formula  symmetry  system  functional  remark  result  measured
triclinic RbBr2Cl  P-1  I substituting for Br (I(Br)) (4-fold site), 1 in 12  DFT-HSE06  doubtful: it includes the strain energy of another functional's geometry  substitution energy -0.23 eV  -
trigonal Hf2NiCu3Ga2  P3m1  -  DFT-r2SCAN  -  lattice constant a 4.132 Å; lattice constant c 7.933 Å  -
rhombohedral MgYSc2Cu4  R-3m  neutral interstitial B atom (B(i)), 32-atom cell, from the pure elements  DFT-r2SCAN  doubtful  defect formation energy 0.47 eV  -
monoclinic HfZr4C5  C2/m  Ti substituting for Zr (Ti(Zr)) (site 1 of 2), 1 in 12  DFT-HSE06  -  density of states within about 0.4 eV of the Fermi level 0.107 states/eV per atom  -
trigonal Ba3SSe2  P-3m1  Br substituting for S (Br(S)), 1 in 4  DFT-PBEsol  -  substitution energy 0.37 eV  -
monoclinic Sr2YScAg2S2Se4  C2/m  -  PET-OMat-S (machine-learned potential)  -  volume 24.1 Å³ per atom  -
orthorhombic Ca2SnSe4(010) surface  Pbam  17.5 Å film  DFT-r2SCAN  -  surface energy 0.63 J/m²  -
tetragonal Pd9CuSn2  P4/mmm  -  HISS  -  density of states within about 0.4 eV of the Fermi level 0.479 states/eV per atom  -
orthorhombic CaCuO2  Cmmm  neutral vacancy on the Cu sublattice (V(Cu)) (4-fold site), 32-atom cell  r2SCAN+D4  -  density of states within about 0.4 eV of the Fermi level 0.269 states/eV per atom  -
orthorhombic ZrPtSi  Pnma  -  DFT-PBEsol  -  volume 16.1 Å³ per atom  volume 16.17 Å³/atom (295 K, diffraction)
rhombohedral Ti3Mn3Cr2  R-3m  -  MACE-MPA-0 (machine-learned potential)  -  transverse speed of sound in a polycrystal 3.155 km/s; elastic Debye temperature 448.6 K  -
Sc3Mn2PdGe3  Amm2  -  DFT-r2SCAN  not the ground state; doubtful  volume 17.4 Å³ per atom  -